{"compound": "monoclinic O9 P3 Y1", "space_group": "Cc, no. 9", "method": "r2SCAN", "computed band gap [eV]": 6.49}
{"compound": "orthorhombic N1 Ti2 Zn1", "space_group": "Cmcm, no. 63", "method": "r2SCAN", "computed band gap [eV]": 0.00}
{"compound": "orthorhombic La2 O5 Sn1", "space_group": "Pnma, no. 62", "method": "HSE06", "computed band gap [eV]": 4.43}
{"compound": "triclinic F4 Na1 Pr1", "space_group": "P1, no. 1", "method": "HSE06", "remark": "4f levels left out", "computed band gap [eV]": 9.57}
{"compound": "tetragonal Cd8 Fe1 Te32 Zn23", "space_group": "P-42m, no. 111", "method": "r2SCAN+rVV10", "computed band gap [eV]": 0.95}
{"compound": "orthorhombic ordered Ba0.25Sr0.75TiO3", "space_group": "Pmm2, no. 25", "method": "HSE06", "computed band gap [eV]": 3.59, "measured": "Ba0.25Sr0.75TiO3 (alloy, Pm-3m): band gap 3.4 eV (film, UV-vis spectrophotometry)"}
{"compound": "triclinic Ba4 N4 Zr1", "space_group": "P-1, no. 2", "method": "HSE06", "computed band gap [eV]": 1.80}
{"compound": "tetragonal ordered CuIn0.5Ga0.5Te2", "space_group": "I-4, no. 82", "method": "an optimally tuned hybrid with spin-orbit coupling", "computed band gap [eV]": 1.06, "measured": "CuIn0.5Ga0.5Te2 (alloy, I-42d): band gap 1.27 eV (film, optical absorption)"}